Calculated properties

In3AlP2Sb2 [Amm2] / GGA-PBE / bulk modulus: 49 GPa
FeLa2BiO6 [R-3], +0.8% uniaxial strain along [1-100] / r²SCAN / volume: 14.5 Å³ per atom
BaTeF6 [Fdd2, #43], uniaxially strained by -2% along [010] / GGA-PBEsol / volume: 15.7 Å³ per atom [expt.: unstrained BaTeF6 (Fdd2): volume 16.11 Å³/atom (diffraction)]
OsSi [P63/mmc, #194], NiAs-type before relaxation / GGA-PBEsol / energy relative to the P213 structure: 345.3 meV/atom
MoWO6 [P4/mmm, #123] / vdW-DF2 / volume: 14.6 Å³ per atom
Mo2ZrO8, sheet / PBE+D2 / electron affinity: 5.49 eV
Hf2ZrC2N [P3m1], +2.4% biaxial strain in the (0001) plane, other dimensions held / PET-OMat-S (machine-learned potential) / energy relative to the unstrained cell: 24.66 meV/atom / mean in-plane stress, positive in tension: 12.56 GPa
Ga2BaLi2 [I4/mmm, #139] / PET-OMAD-S (machine-learned potential) / volume: 23.2 Å³ per atom
SbBN2 [C2/m, #12] / PET-OMAD-S (machine-learned potential) (remark: doubtful: it includes the strain energy of another functional's geometry) / energy of formation: -0.07 eV per atom
SnTiS3Se [P3m1, #156] / GGA-PBE / computed smallest direct gap: 0.294 eV
CsCl-type RuSi / GGA-PBEsol / density: 8.715 g/cm³ / mean distance to the nearest neighbour: 2.519 Å / lattice constant a: 2.909 Å / mean distance from the Si site to its 8 nearest neighbours: 2.519 Å [expt.: density 8.5 g/cm³ (β, B2), a = 2.9 Å (α, CsCl type)]
SiO2 [P6422, #181] / PBE+D3 (remark: doubtful) / hole mass (harmonic mean over directions): 2.822 m_e
Bi2Lu2AsCl [P3m1, #156] / LDA / density of states within about 0.4 eV of the Fermi level: 0.631 states/eV per atom
GaCd3N [Pm-3m, #221] / AM05 / density of states within about 0.2 eV of the Fermi level: 0.571 states/eV per atom
AlScO3 [R3c, #161], uniaxially strained by -3.6% along [0001], zero transverse strain / RPBE / energy relative to the unstrained cell: 10.07 meV/atom / uniaxial stress, positive in tension: -8.878 GPa
HfTe2 [P-3m1], +3.6% biaxial strain in the (0001) plane, other dimensions held / PBE+D3(BJ) / mean distance to the nearest neighbour: 2.899 Å / shortest distance from Hf to its first shell of neighbours: 2.899 Å / longest distance from Hf to its first shell of neighbours: 2.899 Å